Simulation summary

[PET-OMat-S (machine-learned potential)] In6As5Sb (P3m1), -4.5% biaxial strain in the (11-20) plane: volume = 29 Å³/atom
[optB88-vdW] PbSnSSe (R3m, no. 160): shear modulus (Hill average) = 18.18 GPa, Young's modulus (Hill average) = 46.73 GPa, elastic constant C11 = 78.05 GPa, elastic constant C12 = 23.39 GPa, elastic constant C13 = 24.65 GPa, elastic constant C33 = 40.83 GPa
[DFT (PBEsol)] RuTiS4 (Cmmm, no. 65), at p = 2.5 GPa: volume = 18 Å³/atom
[DFT (LDA)] scandia (Sc2O3) (Fdd2, no. 43): theoretical band gap = 2.5 eV; vs experimental value: Sc2O3 (bixbyite, Ia-3): band gap = 6.3 eV
[DFT (PBEsol)] HfCoIrSi2 (Cmme): density of states within about 0.2 eV of the Fermi level = 0.451 states/eV per atom, spin polarisation near the Fermi level = 7.60 %, largest spin moment on one atom = 0.197 μB
[PET-OMAD-S (machine-learned potential)] B33 ZrNi (Cmcm, no. 63), biaxially strained by -1.6% in the (001) plane: energy relative to the unstrained cell = 3.446 meV/atom, mean in-plane stress, positive in tension = -2.127 GPa
[PBE+D3(BJ)] Mo2S2SeTe (P3m1, no. 156), biaxially strained by -3% in the (0001) plane: theoretical smallest direct gap = 1.066 eV
[vdW-DF-cx] δ-NbNi3: density of states within about 0.2 eV of the Fermi level = 0.662 states/eV per atom
[HSE03] ZnCl2 (R-3m): theoretical band gap = 5.5 eV
[DFT (PBE)] alpha-quartz germania (remark: without LO-TO splitting): highest zone-center phonon frequency = 882 cm-1; vs experimental value: highest zone-centre phonon = 960 cm⁻¹ (Raman)
[DFT (PBE)] Ti2MnFe (P4/mmm, no. 123): longitudinal speed of sound in a polycrystal = 6.684 km/s, transverse speed of sound in a polycrystal = 3.578 km/s, elastic Debye temperature = 504.8 K
[DFT (PBEsol)] AgWO3 (Pm-3m, no. 221): density = 9.547 g/cm³, mean distance to the nearest neighbour = 2.109 Å, lattice constant a = 3.895 Å, mean distance from the Ag site to its 12 nearest neighbours = 2.754 Å